Computed values

[r2SCAN meta-GGA] La2InN3 [#62]: computed band gap = 1.37 eV
[r2SCAN meta-GGA] ordered Nb3Sn0.25Ge0.75 [#2]: computed band gap = 0.00 eV
[r2SCAN meta-GGA] SrHf3C2N2 [R-3m]: computed band gap = 0.00 eV
[HSE06 hybrid DFT] ordered CdSe0.75S0.25 [#215]: computed band gap = 1.60 eV
[HSE06 hybrid DFT] TlCuCdS2 [#119]: computed band gap = 1.68 eV
[r²SCANh] Ti7SiO16 [#155]: computed band gap = 3.19 eV
[HSE06 hybrid DFT] CaCdO2 [R-3m]: computed band gap = 3.41 eV [experiment: Cd0.5Ca0.5O (alloy, Fm-3m): optical gap = 2.83 eV]
[HSE06 hybrid DFT] AlCr(BO3)2 [#12]: computed band gap = 4.79 eV